DFT results

crystal  space group  system  functional  result  measured
CoNbB2  Pnma  -  r2SCAN  a-axis length 5.911 Å; unit-cell edge length b 3.155 Å; c lattice constant 8.133 Å; ρ 7.595 g cm⁻³; average nearest-neighbor distance 2.028 Å; minimum nearest-neighbour distance 1.862 Å  a = 6.057, b = 3.127, c = 8.215 Å (diffraction, on the paper's own axes)
caesium hydride (CsH)  P-6m2  Ba on the Cs site, 1 in every 18 substituted  r2SCAN  a-axis length 4.282 Å; c lattice constant 3.924 Å; mean dopant-site bond length (CN = 6) 2.767 Å; ΔV/V (per-atom volumes) -1.718 %  -
Ni7Pd  P4/mmm  -  PBEsol  a-axis length 2.518 Å; c lattice constant 13.85 Å  -
AlNiCoRh  I-4m2  -  r2SCAN  a-axis length 3.739 Å; c lattice constant 7.023 Å  -
YGeBi  Cmcm  -  r2SCAN  a-axis length 4.446 Å; unit-cell edge length b 16.65 Å; c lattice constant 4.160 Å  -
Hf3ZrS5Te3  P3m1  -  r2SCAN+D3(BJ)  a-axis length 3.753 Å; c lattice constant 25.04 Å  -
rhombohedral dibismuth tritelluride  -  Na on the Bi site, 1 in every 14 substituted  r2SCAN+rVV10  a-axis length 4.387 Å; c lattice constant 31.05 Å; mean dopant-site bond length (CN = 6) 3.177 Å; ΔV/V (per-atom volumes) -2.110 %  -
CaIrO3  -  (001) film, about 10 Å thick  PBEsol  a-axis length 5.620 Å; unit-cell edge length b 7.610 Å; average nearest-neighbor distance 2.025 Å; thickness d from the bottommost to the topmost atom 9.690 Å  -